{"formula": "MoRu", "sg": "Pmma", "case": "with the lattice vectors of MoPt", "xc": "PBEsol+DMFT", "maximum dynamically screened moment of a d shell in the paramagnetic state [μ_B]": 0.152, "highest instantaneous on-site magnetic moment of the d electrons [μ_B]": 1.788, "quasiparticle mass renormalization": 1.167}
{"formula": "RbMgBi", "sg": "P4/nmm", "case": "-1.5% biaxial strain in the (110) plane", "xc": "r²SCAN", "remark": "without LO-TO splitting", "highest phonon wavenumber at q = 0 (without LO–TO splitting) [cm⁻¹]": 248}
{"formula": "CsInSe", "sg": "C2/m", "xc": "r²SCAN", "remark": "without LO-TO splitting", "highest phonon wavenumber at q = 0 (without LO–TO splitting) [cm⁻¹]": 157}
{"formula": "BiF6HgLi", "sg": "P3", "xc": "PBEsol", "elastic-constant Debye temperature T_D [K]": 266.9}
{"formula": "VFeSb", "sg": "F-43m", "case": "at 2.5 GPa", "xc": "HSE06", "remark": "without LO-TO splitting", "highest phonon wavenumber at q = 0 (without LO–TO splitting) [cm⁻¹]": 300}
{"formula": "Ag2SeTe2", "sg": "C2/m", "case": "[100], [010] shear strain component = +1.2%", "xc": "HSE06", "density of states N(E) averaged over approximately E_F ± 0.2 eV [states/eV per atom]": 0.358, "E_strain [meV per atom]": 0.070, "τ_shear [GPa]": 0.076}
{"formula": "CaNPt", "sg": "P42/mmc", "xc": "r²SCAN+rVV10", "density of states N(E) averaged over approximately E_F ± 0.2 eV [states/eV per atom]": 0.301, "intraband plasma frequency ω_p (isotropic average) [eV]": 4.959, "free-carrier plasma energy in the ab plane [eV]": 6.032, "Drude plasma frequency for light polarized along c [eV]": 1.000, "directionally averaged resistivity–mean free path product [10⁻¹⁶ Ω m²]": 14.95, "basal-plane resistivity scaling figure of merit (ρ_0λ) [10⁻¹⁶ Ω m²]": 10.14}
{"formula": "Co6Ga2V3Zn", "sg": "Immm", "xc": "PBEsol", "formation enthalpy [eV/atom]": -0.29}
{"formula": "Ge2PbSi8Sn", "sg": "P1", "xc": "PBEsol", "min. optical phonon freq. at Γ (imag. as negative) [cm⁻¹]": 54.32}
{"formula": "monoclinic gallia", "case": "biaxially strained by +2.4% in the (100) plane, cell otherwise fixed", "xc": "GFN1-xTB (tight binding)", "E_strain [meV per atom]": 9.390, "mean in-plane stress (negative in compression) [GPa]": 5.141}
{"formula": "B2NRh2Sr", "sg": "I4/mmm", "case": "5 GPa", "xc": "PET-OMat-S (machine-learned potential)", "remark": "without LO-TO splitting", "highest phonon wavenumber at q = 0 (without LO–TO splitting) [cm⁻¹]": 1171}
{"formula": "Pt2S3Se2TaTe", "sg": "Cm", "xc": "rVV10", "formation enthalpy [eV/atom]": -0.53}
{"formula": "CuIrMg4", "sg": "I422", "xc": "r²SCAN+SOC", "volume per atom [A^3/atom]": 18.0}
{"formula": "ordered HfPtZn0.5Hg0.5", "sg": "C2/m", "case": "biaxially strained by +1.6% in the (001) plane, cell otherwise fixed", "xc": "r²SCAN", "average nearest-neighbour interatomic distance [Å]": 2.745, "shortest Zn–neighbor distance in the first coordination shell [Å]": 2.731, "d_max from Zn to its first coordination shell [Å]": 3.276}
{"formula": "GaHfPt", "sg": "P-6m2", "xc": "PBEsol", "B_0 [GPa]": 170}
{"formula": "CdSn2Se2Te", "sg": "P3m1", "case": "-3% biaxial strain in the (0001) plane", "xc": "MS2", "density of states N(E) averaged over approximately E_F ± 0.2 eV [states/eV per atom]": 0.073}
{"formula": "BeS4TeZn4", "sg": "R3m", "case": "uniaxially strained by -1.2% along [11-20]", "xc": "PET-MAD-S 1.6 (machine-learned potential)", "remark": "without LO-TO splitting", "highest phonon wavenumber at q = 0 (without LO–TO splitting) [cm⁻¹]": 612}
{"formula": "ordered Cd0.4Zn0.6S0.4Se0.6", "sg": "R3m", "case": "biaxially strained by +2% in the (11-20) plane, cell otherwise fixed", "xc": "PET-OMAD-S (machine-learned potential)", "E_strain [meV per atom]": 7.969, "mean in-plane stress (negative in compression) [GPa]": 2.622}
{"formula": "CoCr2", "sg": "Fd-3m", "case": "(111) plane strained biaxially by -0.5%", "xc": "r²SCAN", "remark": "without LO-TO splitting", "highest phonon wavenumber at q = 0 (without LO–TO splitting) [cm⁻¹]": 314}
{"formula": "beta-lead(IV) oxide", "sg": "P42/mnm", "case": "(100) plane strained biaxially by +2.4%", "xc": "HSE06", "volume per atom [A^3/atom]": 14.0, "experiment": "unstrained PbO2 (P42/mnm): volume 13.88 Å³/atom (diffraction)"}
{"formula": "SSe5Zr3", "sg": "P3m1", "case": "1 GPa", "xc": "evGW@r²SCAN", "calculated lowest direct bandgap [eV]": 1.842}
{"formula": "MgTiZn2", "sg": "Fm-3m", "xc": "MACE-MPA-0 (machine-learned potential)", "isotropic aggregate V_P [km s⁻¹]": 5.357, "v_t (polycrystal) [km s⁻¹]": 3.268, "elastic-constant Debye temperature T_D [K]": 427.9}
{"formula": "BaO8Sb2Zr", "sg": "P-3m1", "xc": "PBEsol0", "calculated band-gap energy [eV]": 5.28}
{"formula": "HfRh4Ta3", "sg": "Cm", "case": "(001) plane strained biaxially by +1.6%", "xc": "HSE06", "density of states N(E) averaged over approximately E_F ± 0.2 eV [states/eV per atom]": 0.528}
{"formula": "Cd3HgTe6Zn2", "sg": "Cm", "case": "(100) plane strained biaxially by +3%", "xc": "HISS", "calculated lowest direct bandgap [eV]": 1.512, "E_strain [meV per atom]": 9.146, "mean in-plane stress (negative in compression) [GPa]": 1.466}
{"formula": "AgAu3Ca8", "sg": "P422", "xc": "PET-MAD-S 1.6 (machine-learned potential)", "C44 [GPa]": 11.57, "ν_VRH": 0.309, "isotropic aggregate V_P [km s⁻¹]": 3.408, "v_t (polycrystal) [km s⁻¹]": 1.792, "elastic-constant Debye temperature T_D [K]": 192.5}
{"formula": "wurtzite zinc(II) sulfide", "sg": "P63mc", "xc": "PBEsol+U", "calculated lowest direct bandgap [eV]": 2.891, "experiment": "band gap 3.91 eV (2H, 2 K, gap at Gamma)"}
{"formula": "ordered Zr0.5Ti0.5PtSi", "sg": "P-4m2", "case": "biaxially strained by -2.4% in the (100) plane, cell otherwise fixed", "xc": "r²SCAN", "remark": "without LO-TO splitting", "highest phonon wavenumber at q = 0 (without LO–TO splitting) [cm⁻¹]": 388}
{"formula": "ordered Hf0.5Zr0.5SSe", "sg": "Cm", "case": "uniaxially strained by +3% along [010]", "xc": "HSE06+D3", "min. optical phonon freq. at Γ (imag. as negative) [cm⁻¹]": 61.64}
{"formula": "zinc blende Si0.5Ge0.5", "sg": "F-43m", "case": "(110) plane strained biaxially by +1%", "xc": "GFN1-xTB (tight binding)", "volume per atom [A^3/atom]": 23.5}
{"formula": "Sc2GeTe4", "sg": "R-3m", "xc": "LDA", "formation enthalpy [eV/atom]": -0.31}
{"formula": "lithium azide", "sg": "R-3m", "xc": "PET-MAD-S 1.6 (machine-learned potential)", "volume per atom [A^3/atom]": 10.9}